Calculated properties

crystal & space group & system & method & result & observed \\
\hline
CuPS & Pnma & phosphorus-site carbon (CP), 1 out of 8 & r2SCAN meta-GGA & lattice constant a 10.95 Å; lattice constant b 3.479 Å; lattice constant c 5.218 Å; mean distance from the doped site to its 4 nearest neighbours 1.937 Å; change in volume per atom -4.244 % & - \\
Pt2CoNiGa2 & P-1 & - & r2SCAN meta-GGA & lattice constant a 3.806 Å; lattice constant b 4.564 Å; lattice constant c 5.271 Å; density 13.32 g/cm³; mean distance to the nearest neighbour 2.571 Å; mean distance from Ni to its 12 nearest neighbours 2.675 Å & - \\
CeRuSiH & P4/nmm & - & GGA-PBEsol & lattice constant a 4.128 Å; lattice constant c 7.031 Å & a = 4.18, c = 7.512 Å \\
In2GaP3 & Cm & - & r2SCAN meta-GGA & lattice constant a 15.06 Å; lattice constant b 4.056 Å; lattice constant c 9.738 Å; β of the conventional cell 105.7 ° & - \\
YCoAl2 & - & (001)-cut slab, thickness t ≈ 14 Å & GGA-PBEsol & lattice constant a 3.999 Å; lattice constant b 9.852 Å; mean distance to the nearest neighbour 2.486 Å; height between the outermost atoms 12.94 Å & - \\
CaCd3O4 & P4/mmm & cadmium-site antimony (SbCd) (site 2 of 2), 8.33% Sb doping & r2SCAN meta-GGA & lattice constant a 3.393 Å; lattice constant c 9.466 Å; mean distance from the doped site to its 6 nearest neighbours 2.343 Å; change in volume per atom 2.134 % & - \\
MnP-type PdSi & Pnma & Mn substituting for Pd, 1 in 16 & r2SCAN meta-GGA & lattice constant a 5.563 Å; lattice constant b 3.403 Å; lattice constant c 6.151 Å; mean distance from the doped site to its 10 nearest neighbours 2.584 Å; change in volume per atom -1.377 % & - \\
SrYCuS3 & P21/m & - & r2SCAN meta-GGA & lattice constant a 8.274 Å; lattice constant b 3.923 Å; lattice constant c 8.629 Å; density 4.102 g/cm³; mean distance to the nearest neighbour 2.588 Å; β of the conventional cell 103.6 ° & - \\